Computed values

crystal; symmetry; system; lab value; theory; remark; result
potassium lithium yttrium iodide (K2LiYI6); Fm-3m; -; -; HSE06; -; wavenumber of the lowest-lying optical phonon at the Brillouin zone centre (negative if imaginary) -34.70 cm^-1
AlAsIn3N3; Cm; -; -; HSE06; -; calculated E_gap 0.60 eV
AlAs6BGa2Y2; C2; -; -; r²SCAN; -; "hole conductivity effective mass (directional harmonic mean) 2.347 m₀; maximum phonon frequency at Γ (simulation cell) 482.6 cm^-1"
AcCsSeTe; R3m; -; -; PBEsol; without LO-TO splitting; highest Γ-point phonon frequency 130 cm^-1
Lu-Zn-Al compound LuZnAl; Imma; -; -; r²SCAN; -; bulk resistivity at room temperature 17.3 micro-ohm cm
vanadium telluride (V2Te); P4/nmm; -; -; r2SCAN+D3(BJ); -; "lattice parameter a 3.217 Å; c-axis lattice parameter 10.34 Å; theoretical density 7.122 g/cm3; average distance from each atom to its closest neighbor 2.660 Å; mean bond length at the Te site for 5-fold coordination 2.767 Å"
Ta-Pt-Ag compound TaPt2Ag; I4/mmm; -; -; HSEsol; -; atomic volume 15.5 Å^3/atom
B2 CoFe; -; -3% biaxial strain in the (111) plane; -; LDA; without LO-TO splitting; highest Γ-point phonon frequency 284 cm^-1
Co-Ga-Al-Sn compound Co4GaAlSn2; Pmmm; -; -; HSE06; doubtful; atomic volume 13.5 Å^3/atom
Mg-Ag-Pd-Au compound MgAgPdAu; Pmmm; -; -; r2SCAN+D3(BJ)-ATM; -; atomic volume 16.2 Å^3/atom
B2FeInO6; R-3; +2% uniaxial strain along [11-20], other dimensions held; -; HSE06; "not the ground state; without LO-TO splitting"; highest Γ-point phonon frequency 1237 cm^-1
Nb-Mo-Pt compound Nb2MoPt; P4/mmm; on the lattice of Nb2MoCu; -; PBEsol; -; "mean density of states in a window of roughly ±0.2 eV centred on E_F 0.887 states/eV per atom; average Fermi velocity 3.974 10⁵ m/s; direction-averaged ω_p 5.808 eV; ω_p (basal plane) 5.417 eV; Drude plasma frequency for light polarized along c 6.520 eV; direction-averaged ρλ 7.087 10⁻¹⁶ Ω m²"
Ba2S2Te2Ti; I4/mmm; -; -; PBEsol; -; formation energy -1.64 eV per atom
GeO4PbZn; Pmc21; -; -; r²SCAN; without LO-TO splitting; highest Γ-point phonon frequency 541 cm^-1
Y-Co-Ga compound YCo4Ga; F-43m; -; YCo4Ga (alloy, P6/mmm): ordered moment = 0.9 μB (for Co, 293 K, neutron powder diffraction); LDA+SOC; -; "mean density of states in a window of roughly ±0.2 eV centred on E_F 1.543 states/eV per atom; maximum local spin moment 1.037 μB; largest magnitude of the atomic orbital moment μ_L 0.087 μB"
Na4SiCN4; C2/m; -; -; r²SCAN; -; atomic volume 14.3 Å^3/atom